First-principles data

- Zr4MoAl3 [I4/mmm]: PET-OMat-S (machine-learned potential) formation energy -0.34 eV/atom
- Ti$_{6}$In$_{2}$N [Fm$\bar{3}$m]: r2SCAN-L density of states within about 0.2 eV of the Fermi level 1.451 states/eV per atom
- ordered Rb$_{0.5}$Na$_{0.5}$TlBr$_{0.5}$Cl$_{1.5}$ [Pm]: DFT (PBEsol) shear modulus (Hill average) 6.36 GPa, Young's modulus (Hill average) 16.89 GPa, Poisson's ratio (Hill average) 0.328, longitudinal speed of sound in a polycrystal 2.327 km/s, transverse speed of sound in a polycrystal 1.176 km/s
- Pt2Mo-type VNi$_{2}$ [Immm], (001) plane strained biaxially by -2.4%: DFT (PBEsol) (remark: without LO-TO splitting) highest zone-center phonon 300 cm-1
- Pd5Pb [R32]: DFT (PBEsol) density of states within about 0.2 eV of the Fermi level 0.710 states/eV per atom
- MgRh$_{2}$PdB [P4/mmm]: SevenNet-l3i5 (machine-learned potential) formation energy -0.43 eV/atom
- thallous nitrate (TlNO$_{3}$) [R3m]: DFT (PBEsol) (remark: doubtful) hole mass (harmonic mean over directions) 3.251 m_e
- ordered Hf$_{0.5}$Zr$_{0.5}$O$_{2}$ [I$\bar{4}$m2], at 7.5 GPa: DFT (PBEsol) (remark: without LO-TO splitting) highest zone-center phonon 676 cm-1
- strontium metatantalate (SrTa$_{2}$O$_{6}$) [P4/mmm]: DFT (PBEsol) calculated band gap 2.08 eV [lab value: SrTa2O6 (orthorhombic, Pnma): band gap = 4.4 eV]
- Ca$_{4}$AsTe$_{2}$Cl [I4/mmm]: DD-r2SCANH calculated smallest direct gap 2.731 eV
- BeHg4SSe4 [R3m]: DFT (r2SCAN) volume 26.2 Å³/atom
- ZrNiAuAl [P$\bar{6}$m2]: DFT (PBEsol) lowest optical phonon at the zone centre (negative if imaginary) 81.99 cm⁻¹, resistivity from phonons at 300 K (in the basal plane) 29.46 μΩ cm, resistivity from phonons at 300 K (along c) 88.63 μΩ cm, electron-phonon coupling constant λ 0.297, electrons' mean free path at 300 K 6.040 nm
- Pb$_{3}$Zn$_{2}$S$_{4}$Te [R3m]: DFT (PBEsol) formation energy -0.40 eV/atom
- In$_{4}$SnSb [P4/mmm]: DFT (r2SCAN) calculated band gap 0.00 eV
- ordered Cs$_{0.5}$K$_{0.5}$NaTe [P4mm], (110)-plane biaxial strain: +2.4%, cell clamped out of plane: hybrid DFT (HSE06) (remark: without LO-TO splitting) highest zone-center phonon 170 cm-1
- α-tantalum hemicarbide [P$\bar{3}$m1], (11$\bar{2}$0) plane strained biaxially by +0.8%: SCAN+rVV10 (remark: doubtful) mean Fermi velocity 4.358 10⁵ m/s
- BaAl$_{2}$TiO$_{6}$ [R$\bar{3}$]: DD-r2SCANH calculated band gap 6.64 eV
- AgCu2SbS4 [I-42m]: DFT (r2SCAN) lowest optical phonon at the zone centre (negative if imaginary) 40.76 cm⁻¹
- AuPd$_{3}$ [I4/mmm], using the AuCu$_{3}$ cell parameters: r2SCAN+D3(BJ) density of states within about 0.2 eV of the Fermi level 1.169 states/eV per atom, mean Fermi velocity 3.259 10⁵ m/s
- Al$_{5}$B$_{2}$P$_{2}$As$_{5}$ [R3m]: mBEEF (remark: doubtful: it includes the strain energy of another functional's geometry) formation energy -0.35 eV/atom
- Ti$_{2}$GaC [R3m]: DFT (LDA) density of states within about 0.2 eV of the Fermi level 0.338 states/eV per atom, mean Fermi velocity 4.321 10⁵ m/s
- TiAg$_{3}$S$_{4}$ [P$\bar{4}$3m], using the TiAg$_{3}$Se$_{4}$ cell parameters: DFT (r2SCAN) mean distance to the nearest neighbour 2.399 Å, mean distance from the S site to its 4 nearest neighbours 2.509 Å
- ordered Sr$_{0.75}$Ca$_{0.25}$Cl$_{2}$ [Pm$\bar{3}$m]: PET-OMat-S (machine-learned potential) bulk modulus 36 GPa
- MgSc$_{2}$O$_{4}$ [Cmce]: DFT (PBEsol) lowest optical phonon at the zone centre (negative if imaginary) -186.2 cm⁻¹, mean electronic relative permittivity 4.349, long-wavelength refractive index (mean over directions) 2.085
- YZrZn2 [Amm2]: PET-MAD-S 1.6 (machine-learned potential) (remark: without LO-TO splitting) highest zone-center phonon 204 cm-1
- SrSn$_{2}$ [P$\bar{3}$m1]: vdW-DF2 elastic constant C33 39.71 GPa, elastic constant C44 20.00 GPa, Poisson's ratio (Hill average) 0.274, longitudinal speed of sound in a polycrystal 3.273 km/s, transverse speed of sound in a polycrystal 1.825 km/s, elastic Debye temperature 181.5 K
- ordered Mg$_{0.2}$Cd$_{0.4}$Zn$_{0.4}$Se [Imm2]: DFT (PBEsol) bulk modulus 56 GPa
- stannite Cu2ZnSiTe4 [I-42m], -1.5% uniaxial strain along [110]: PET-OMAD-S (machine-learned potential) energy relative to the unstrained cell 1.180 meV/atom, uniaxial stress, positive in tension -0.956 GPa
- NaBaIrH6 [F-43m]: DD-RSH-CAM calculated band gap 6.11 eV
- rhombohedral barium bismuthate [R$\bar{3}$], under uniaxial strain of -0.8% in the [0001] direction: DFT (r2SCAN) lattice constant a 6.209 Å, lattice constant c 14.84 Å, density 7.929 g/cm³, mean distance to the nearest neighbour 2.262 Å, shortest distance from O to its first shell of neighbours 2.125 Å, longest distance from O to its first shell of neighbours 2.297 Å [lab value: unstrained BaBiO3 (R-3): a = 6.173, c = 15.015 Å (diffraction); unstrained BaBiO3 (orthorhombic): density = 7.88 g/cm³]
- Mg$_{2}$RhAl$_{3}$ [P6$_{3}$/mmc]: TASK density of states within about 0.4 eV of the Fermi level 0.342 states/eV per atom
- K$_{2}$CuBr [Cmcm]: PET-MAD-S 1.6 (machine-learned potential) lowest optical phonon at the zone centre (negative if imaginary) 34.96 cm⁻¹